Simulation summary

crystal	space group	system	functional	result	experiment
cubic AgRhPdZn	F-43m	-	PET-MAD-S 1.6 (machine-learned potential)	lowest zone-center optical phonon frequency (negative if imaginary) 142.6 1/cm	-
trigonal Hf2SnS3Se3	P3m1	-	HSE06	calculated minimum direct energy gap 1.727 eV	-
gamma-P3N5	-	uniaxial strain ∥ [100]: -2%	SCAN+rVV10	E_strain 10.76 meV atom⁻¹; axial stress under uniaxial loading (tensile positive) -19.18 GPa	-
monoclinic BaSn2O3	C2/c	-	PBEsol	hole effective mass (harmonic mean over directions) 0.728 m_0; GH 18.22 GPa; E_VRH 47.98 GPa; isotropic Poisson ratio (VRH) 0.317; longitudinal wave speed cL in a polycrystal 3.431 km/s	-
NaCl-type SrO	-	-	r²SCAN	V/N 17 A^3/atom	volume 14.99 Å³/atom (diffraction)
tetragonal RbLiHgSe2	I-4m2	-	PET-OMAD-S (machine-learned potential)	enthalpy of formation -0.9 eV/atom	-
akimotoite (MgSiO3)	-	uniaxial strain ∥ [1-100]: +1.5%	PBEsol	V/N 9 A^3/atom	unstrained MgSiO3 (R-3): volume 8.75 Å³/atom (diffraction)
Rh2CuSi	Immm	-	r²SCAN	a-axis lattice constant 4.129 Å; unit-cell edge length b 4.130 Å; cell length c 5.839 Å; ρ 9.921 g/cm3; ⟨dNN⟩ 2.528 Å; average distance from Si to its 8 nearest neighbors 2.529 Å	-